| crystal | symmetry | system | method | remark | result | measured |
|---|---|---|---|---|---|---|
| monoclinic calcium lanthanum tantalum oxide (Ca2LaTaO6) | C2/m | - | r2SCAN+D3(BJ)-ATM | - | effective mass of electrons 0.81 m₀ | - |
| orthorhombic CdMg2S2Se | Imm2 | - | vdW-DF3-opt2 | - | volume per atom 24.7 A^3/atom | - |
| rock-salt ZnO | Fm-3m | +0.5% uniaxial strain along [001] | HSE06 hybrid DFT | - | calculated minimum vertical band gap 3.878 eV; strain energy per atom 0.104 meV per atom; uniaxial stress σ (positive in tension) 0.685 GPa | unstrained ZnO (P63mc): band gap = 3.35 eV (300 K) |
| Hf2Mo | Cmcm | -1% uniaxial strain along [010] | r2SCAN meta-GGA | without LO-TO splitting | top zone-centre optical mode 194 cm-1 | - |
| orthorhombic Pt3Pd3Ag3AlIn2 | Cmm2 | - | r2SCAN meta-GGA | without LO-TO splitting | top zone-centre optical mode 282 cm-1 | - |
| SrMg2F6 | P-31m | - | PET-MAD-S 1.6+D3(BJ) (machine-learned potential) | - | G_VRH 36.75 GPa; Hill Young's modulus EH 95.25 GPa; second-order elastic constant C11 132.1 GPa; second-order elastic constant C12 59.49 GPa; second-order elastic constant C13 56.18 GPa; second-order elastic constant C33 100.1 GPa | - |
| hexagonal intermetallic Zr6PtAl2 | P-62m | - | HSE06 hybrid DFT | - | second-order elastic constant C33 191.4 GPa; second-order elastic constant C44 62.83 GPa; Poisson's ratio νH in the Hill approximation 0.283; polycrystalline longitudinal sound velocity 5.285 km s⁻¹; isotropic aggregate VS 2.909 km s⁻¹; θD from the mean sound velocity 350.5 K | - |
| TiCrNiAl | F-43m | - | PBEsol+DMFT | - | calculated bandgap 0.00 eV | - |
| Cu2O | Cmcm | - | r2SCAN meta-GGA | doubtful | ρ 6.060 g/cc; length of lattice vector c 5.889 Å | Cu2O (cubic, Pn-3m): density = 6.04 g/cm³ |
| Ti3Co2Cu | P4/mmm | +1.5% biaxial strain in the (001) plane | r2SCAN meta-GGA | - | volume per atom 13.9 A^3/atom | - |
| coloradoite (mercury(II) telluride) | - | at 8 gigapascals | DFT (PBEsol) | - | volume per atom 30.2 A^3/atom | HgTe (F-43m) at ambient pressure: volume = 33.70 Å³/atom (diffraction) |
| rhombohedral sodium strontium rubidium chloride (NaSr2RbCl6) | R3 | - | r2SCAN meta-GGA | - | ΔEf -2.54 eV atom⁻¹ | - |
| rhombohedral intermetallic BaMgCu2 | R-3m | - | r2SCAN meta-GGA | - | ρ 4.830 g/cc; average nearest-neighbour interatomic distance 2.762 Å; lattice parameter a 4.548 Å; length of lattice vector c 16.63 Å; mean distance d_avg of the 10 nearest atoms from the Cu site 2.992 Å | - |
| KRbNa2Cd2Te4 | C222 | - | DFT (PBEsol) | - | polycrystalline longitudinal sound velocity 2.482 km s⁻¹; isotropic aggregate VS 1.242 km s⁻¹; θD from the mean sound velocity 129.2 K | - |
| monoclinic K2H2SSe | Pm | - | DFT (PBEsol) | - | isotropic aggregate VS 1.479 km s⁻¹; θD from the mean sound velocity 172.6 K | - |
| hexagonal intermetallic YNi3Cu2 | P6/mmm | +1.5% (0001) biaxial strain, out-of-plane dimension fixed | HSE06 hybrid DFT | - | frequency of the lowest Γ-point optical mode (negative values denote imaginary frequencies) 39.53 cm-1 | - |